LDA predicts that the cadmium zirconium nitride CdZrN$_{2}$ (space group R-3m, rhombohedral) has an elastic constant C33 of 294.4 GPa, an elastic constant C44 of 32.55 GPa and a Poisson's ratio (Hill average) of 0.336.

MS-B86bl gives the Ir-Cu-Al compound Ir$_{2}$CuAl (space group P4mm, tetragonal) a density of states within about 0.2 eV of the Fermi level of 0.731 states/eV per atom and a mean Fermi velocity of 3.626 10⁵ m/s.

MACE-MPA-0 (machine-learned potential) predicts that the rubidium lanthanum tin bromide RbLaSnBr$_{6}$ (space group P312, trigonal) has an energy of formation of -1.75 eV/atom.

r²SCAN+D3(BJ)-ATM gives Fr2AgGaF6 (space group Fm-3m, cubic) (remark: without LO-TO splitting) a top optical phonon of 504 cm-1.

HSE12 predicts that ZnGaAlSeTe$_{3}$ (space group P1, triclinic) (in the ZnInAlSeTe$_{3}$ lattice) has a calculated smallest direct gap of 2.487 eV.

SevenNet-l3i5 (machine-learned potential) gives the gold silicide Au$_{5}$Si (space group P-62m, hexagonal) (remark: doubtful: it relaxed to a cell whose proportions differ from the given one's by over 8%) an elastic constant C11 of 153.1 GPa, an elastic constant C12 of 153.8 GPa, an elastic constant C13 of 92.76 GPa, an elastic constant C33 of 111.2 GPa and an elastic constant C44 of -11.95 GPa.

PBEsol gives indium bismuthide (space group P4/nmm, tetragonal) (biaxial ε$_{∥}$ = +0.8%, (001) plane) a volume of 29.3 Å³/atom. Experimentally, unstrained InBi (P4/nmm) has a volume of 29.88 Å³/atom (diffraction).

LDA predicts that the gallium aluminum sulfide GaAlS$_{3}$ (space group R32, rhombohedral) has a mean electron mass of 0.44 m_e.

DD-r²SCANH gives HgBe$_{3}$S$_{3}$Se (space group R3m, rhombohedral) (+2% axial strain along [11-20] at fixed cross-section) a calculated smallest direct gap of 2.654 eV.

MS2 gives RbInAsH (space group P3m1) a calculated smallest direct gap of 1.005 eV.

LDA gives the tantalum niobium titanium carbide Ta$_{3}$NbTi$_{2}$C$_{6}$ (space group P3m1, trigonal) an energy of formation of -0.76 eV/atom.

BEEF-vdW predicts that IrCoGeSi (space group Pmn21) has a volume of 13.9 Å³/atom.

LAK predicts that ScTe (space group P-6m2) has a density of states within about 0.2 eV of the Fermi level of 1.303 states/eV per atom and a mean Fermi velocity of 2.677 10⁵ m/s.

PBEsol predicts that Sc2VZnN (space group P4/mmm) has a Drude plasma energy (along c) of 3.570 eV, a resistivity times mean free path, ρλ (mean over directions) of 19.14 10⁻¹⁶ Ω m², a resistivity times mean free path, ρλ (in the basal plane) of 24.47 10⁻¹⁶ Ω m², a resistivity times mean free path, ρλ (along c) of 13.33 10⁻¹⁶ Ω m², a Poisson's ratio (Hill average) of 0.220 and a longitudinal speed of sound in a polycrystal of 7.182 km/s.

N12 gives the Sr-Ti-Ir-In compound SrTiIrIn (space group F-43m, cubic) an energy of formation of -0.01 eV/atom.

r²SCAN0 gives the lead zinc tin selenide Pb$_{2}$ZnSn$_{3}$Se$_{6}$ (space group C2/m, monoclinic) (in the Pb$_{2}$CdSn$_{3}$Se$_{6}$ lattice) a calculated smallest direct gap of 1.679 eV.